Computed values

## SrGeTa₂O₈ (C2/m, #12), in the SrGeV₂O₈ lattice
HSE06 results
computed smallest direct gap: 5.980 eV

## BeAu₂SiTe₄ (I4̄, #82)
PBEsol results
lowest optical phonon at the zone centre (negative if imaginary): 24.85 cm⁻¹
mean lattice thermal conductivity at 300 K: 0.830 W/(m K)
lattice thermal conductivity across the c axis at 300 K: 0.873 W/(m K)
mean lattice thermal conductivity at 300 K with a single isotope of each element: 0.846 W/(m K)

## Sr2La2Ag2Se3S3 (Cm)
PBEsol+D3(BJ) results
remark: doubtful
hole mass (harmonic mean over directions): 0.519 m_e

## SrPbO3 (R-3), on the lattice of BaPbO3
r²SCAN results
computed band gap: 1.6 eV
observed: unstrained SrPbO3 (Pnma): band gap = 1.76 eV (optical)

## BaIrRhO₆ (P312, #149), uniaxial [0001] strain of -1%
SevenNet-0 (machine-learned potential) results
remark: without LO-TO splitting
highest zone-center phonon frequency: 595 cm⁻¹

## CsCdBiBr6 (P312)
r2SCAN+D3(BJ) results
lowest optical phonon at the zone centre (negative if imaginary): 21.98 cm⁻¹
mean electronic relative permittivity: 3.267
long-wavelength refractive index (mean over directions): 1.808
birefringence (extraordinary less ordinary index): -0.181

## Hf₄InAl (P6̄m2, #187)
MACE-MPA-0 (machine-learned potential) results
shear modulus (Hill average): 53.01 GPa
Young's modulus (Hill average): 138.0 GPa
elastic constant C11: 177.8 GPa
elastic constant C12: 102.0 GPa
elastic constant C13: 61.12 GPa
elastic constant C33: 240.0 GPa

## Ba₂CdIn₂O₆ (C2/m, #12)
PBEsol+D3(BJ) results
formation energy: -1.8 eV per atom

## lithium chromium oxide (Cmcm, #63)
HSE06 results
computed band gap: 4.8 eV

## Ta3Mn (P4/mmm)
PBEsol+SOC results
density of states within about 0.2 eV of the Fermi level: 0.992 states/eV per atom

## GeTl2Se2O8 (R-3m)
PBEsol results
volume: 15 Å³ per atom

## MgBeZnSe₃ (P3m1, #156), +2.4% [11̄00]/[0001] shear strain
r²SCAN results
energy relative to the unstrained cell: 0.795 meV/atom
shear stress: 0.475 GPa